DFT (PBEsol) gives the Co-Fe compound CoFe [#13] a lattice constant a of 2.431 Å, a lattice constant b of 7.924 Å, a lattice constant c of 4.849 Å, a density of 8.658 g/cm³, a mean distance to the nearest neighbour of 2.419 Å and a β of the conventional cell of 109.5 °. When CoFe (wairauite, Pm-3m) is measured, the density is 8.23 g/cm³ (calculated from X-ray cell). DFT (PBEsol) gives a free-standing 2D crystal of niobium molybdenum oxide (NbMoO4) a lattice constant a of 2.880 Å, a mean distance to the nearest neighbour of 2.029 Å, a height between the outermost atoms of 2.378 Å, a mean distance from Mo to its 6 nearest neighbours of 2.028 Å and a mean distance from Nb to its 6 nearest neighbours of 2.056 Å. DFT-LDA predicts that MnFeNi2 [I-4m2] has a lattice constant a of 3.424 Å and a lattice constant c of 6.761 Å. DFT (PBEsol) predicts that substitutional arsenic on the tellurium site (site 5 of 5) in ordered Mg0.2Cd0.4Zn0.4Te [#44] (dopant: As, 10%) has a lattice constant a of 4.390 Å, a lattice constant b of 4.374 Å, a lattice constant c of 31.93 Å, a mean distance from the doped site to its 4 nearest neighbours of 2.507 Å and a change in volume per atom of -2.520 %. DFT (PBEsol) gives D022-Ga3Ti a lattice constant a of 3.757 Å, a lattice constant c of 8.700 Å, a density of 6.952 g/cm³, a mean distance to the nearest neighbour of 2.657 Å and a shortest distance between two atoms of 2.657 Å. Experiment gives it a = 3.789, c = 8.734 Å (D022). DFT (PBEsol) gives substitutional gallium on the cadmium site in antiperovskite CdNi3C (1 out of 8) a lattice constant a of 3.801 Å, a mean distance from the doped site to its 12 nearest neighbours of 2.572 Å and a change in volume per atom of -0.795 %. DFT-LDA predicts that Si substituting for Ge in GeC7 [P-43m] (1 in 8) has a lattice constant a of 3.814 Å, a mean distance from the doped site to its 4 nearest neighbours of 1.753 Å and a change in volume per atom of -0.453 %. DFT (PBE) gives ordered InP0.5Sb0.5 [#160] a lattice constant a of 4.452 Å, a lattice constant c of 21.92 Å, a density of 5.062 g/cm³, a mean distance to the nearest neighbour of 2.660 Å and a shortest distance between two atoms of 2.583 Å. DFT (PBE) predicts that IrMoO5 [Amm2] has a lattice constant a of 3.775 Å, a lattice constant b of 3.936 Å, a lattice constant c of 12.46 Å, a density of 6.606 g/cm³, a mean distance to the nearest neighbour of 1.894 Å and a shortest distance between two atoms of 1.783 Å. DFT (PBEsol) predicts that substitutional zinc on the aluminum site in Y-Ir-Al compound YIrAl [#74] (dopant: Zn, 25%) has a lattice constant a of 5.264 Å, a lattice constant b of 5.617 Å, a lattice constant c of 7.219 Å, a mean distance from the doped site to its 6 nearest neighbours of 2.666 Å and a change in volume per atom of -0.610 %. DFT (PBEsol) gives Nb6AsP5 [Imm2] a lattice constant a of 3.330 Å, a lattice constant b of 10.05 Å, a lattice constant c of 11.33 Å, a density of 6.892 g/cm³, a mean distance to the nearest neighbour of 2.524 Å and a shortest distance between two atoms of 2.514 Å. DFT (PBEsol) gives orthorhombic plumbous chloride a lattice constant a of 7.539 Å, a lattice constant b of 4.484 Å and a lattice constant c of 9.067 Å. In experiments on PbCl2 (Pnma), a = 7.608, b = 4.525, c = 9.03 Å (diffraction, on the paper's own axes).